Simulation summary

Compound & Symmetry & Functional & Result & measured \\
\hline
InPO4 & I-4 & hybrid DFT (HSE06) & calculated band gap 5.37 eV & InPO4 (orthorhombic, Cmcm): band gap 4.5 eV \\
CoTe$_{2}$ & Pa$\bar{3}$ & DFT (r2SCAN) & volume 20.7 Å³/atom & CoTe2 (Pnnm): volume 21.60 Å³/atom (diffraction) \\